First-principles data

We ran PBE on Cs2PdAuF6 (space group Fm-3m) and found that its volume is 18.3 Å³/atom.

We ran rSCAN on HgTe (space group P3221) and found that its volume is 32.6 Å³/atom. As measured, HgTe (F-43m) has a volume of 33.85 Å³/atom (diffraction).

When GeSiO4 (space group C2) (at 12 GPa) is calculated with rigid-ion Morse (force field), the volume is 12.4 Å³/atom.

We ran PBE on TaNb3N4 (space group Pmm2) (-3% uniaxial strain along [010]) and found that its volume is 10.7 Å³/atom.

We ran SevenNet-l3i5 (machine-learned potential) on W (space group Im-3m) ((110)-plane biaxial strain: -1%) and found that its volume is 16.1 Å³/atom. When unstrained W (Im-3m) is measured, the volume is 15.85 Å³/atom (diffraction).

When CuO (space group P4_2/mmc) (at 2 GPa) is calculated with PBE, the volume is 11.2 Å³/atom. Measurements on CuO (C2/c) at ambient pressure find a volume of 10.13 Å³/atom (diffraction).

When Cr2SbO5 (space group I4_1/amd) is calculated with PBE+U, the volume is 13.8 Å³/atom.

We ran PBEsol on L11 CoPt (space group R-3m) and found that its volume is 13.1 Å³/atom. As measured, CoPt (P4/mmm) has a volume of 13.34 Å³/atom (diffraction).

We ran PBEsol on InAlO3 (space group P6_3/mmc) (at 4.5 GPa) and found that its volume is 10.7 Å³/atom.

We ran PBEsol on Hf2Ti3N5 (space group R-3m) and found that its volume is 10.1 Å³/atom.

We ran r²SCAN+rVV10 on TaRuRhCo (space group Pmmm) (at 7.5 GPa) and found that its volume is 13.2 Å³/atom.

When α-LiH2N ((110)-plane biaxial strain: -1.5%) is calculated with PET-MAD-S 1.6 (machine-learned potential), the volume is 7.6 Å³/atom. In the lab, unstrained LiH2N (I-4) shows a volume of 8.15 Å³/atom (diffraction).

When RhCo2 (space group C2/m) (-1% axial strain in the [010] direction) is calculated with PBEsol, the volume is 11.5 Å³/atom.

We ran SevenNet-0 (machine-learned potential) on SnSiC2 (space group R3m) and found that its volume is 13.5 Å³/atom.

We ran r2SCAN on zinc-blende GaP (space group F-43m) and found that its volume is 20.3 Å³/atom. As measured, it has a volume of 20.24 Å³/atom (diffraction).

We ran GFN1-xTB (tight binding) on Ga2AlP3 (space group P3m1) and found that its volume is 22.1 Å³/atom.

We ran PBE on GeSnO3 (space group Pm-3m) and found that its volume is 13.4 Å³/atom.

When ErS (space group Fm-3m) is calculated with r2SCAN (remark: not the ground state), the volume is 21.0 Å³/atom. Experiment gives it a volume of 20.15 Å³/atom (diffraction).

When CsGaRe2O6 (space group P4/mmm) is calculated with PBEsol, the volume is 13.3 Å³/atom.

We ran PET-MAD-S 1.6 (machine-learned potential) on AlMoN2 (space group R-3m) and found that its volume is 9.0 Å³/atom.

We ran PET-MAD-S 1.6 (machine-learned potential) on GeSi2N4 (space group P21/m) (-2.4% biaxial strain in the (001) plane) and found that its volume is 10.7 Å³/atom.

When β-NiZn (space group Pm-3m) is calculated with r2SCAN, the volume is 11.6 Å³/atom. Measurements on it find a volume of 12.30 Å³/atom (diffraction).

We ran PET-OMat-S (machine-learned potential) on TaMoC2 (space group P4/mmm) and found that its volume is 10.8 Å³/atom.

We ran PET-OMat-S (machine-learned potential) on Ba2TiRuO6 (space group P4/mmm) ((100)-plane biaxial strain: +0.5%) and found that its volume is 13.2 Å³/atom.